DFT results

[rev-vdW-DF2] chalcopyrite silver gallium sulfide (I4̄2d): incompressibility = 65 GPa [observed: bulk modulus = 67 GPa (chalcopyrite)]
[SCAN] gamma-copper(I) chloride: incompressibility = 55 GPa [observed: bulk modulus = 38.1 GPa (powder, high-pressure neutron diffraction)]
[GGA-PBEsol] chalcopyrite CuAlS2 (I-42d): incompressibility = 91 GPa [observed: bulk modulus = 99 GPa (chalcopyrite)]
[BEEF-vdW] rocksalt calcium selenide (Fm3̄m): incompressibility = 45 GPa [observed: bulk modulus = 49 GPa (NaCl type, mean cation polyhedral modulus, equals crystal's by symmetry)]
[rVV10] rhombohedral bismuth selenide: incompressibility = 38 GPa [observed: bulk modulus = 32.9 GPa (powder, equation-of-state fit)]
[AM05] hcp ruthenium (P6₃/mmc): incompressibility = 353 GPa [observed: bulk modulus = 321 GPa (hexagonal)]
[r2SCANh] antifluorite magnesium plumbide: incompressibility = 44 GPa [observed: bulk modulus = 38.6 GPa]
[r2SCAN0] YNi2B2C (I4/mmm): incompressibility = 201 GPa [observed: bulk modulus = 180 GPa (body-centred tetragonal borocarbide, single crystal, resonant ultrasound spectroscopy)]
[rev-vdW-DF2] baddeleyite (zirconia): incompressibility = 168 GPa [observed: bulk modulus = 187 GPa (single crystal, average of single-crystal elastic constants from Brillouin scattering)]
[HSE06+D3, Reuss's bound, as under hydrostatic pressure] CuSe₃Br (Pmna): incompressibility = 23 GPa
[r2SCAN+D3] rocksalt magnesium oxide: incompressibility = 172 GPa [observed: bulk modulus = 160 GPa (periclase, single crystal, 298 K, adiabatic)]
[RPBE, Reuss's bound, as under hydrostatic pressure] calcium titanium silicate (CaTiSiO₅) (C2/c): incompressibility = 107 GPa [observed: bulk modulus = 131.4 GPa (titanite A2/a, isothermal, high-pressure A2/a phase, fit to data above 3.6 GPa, K' fixed at 4, high-pressure X-ray diffraction)]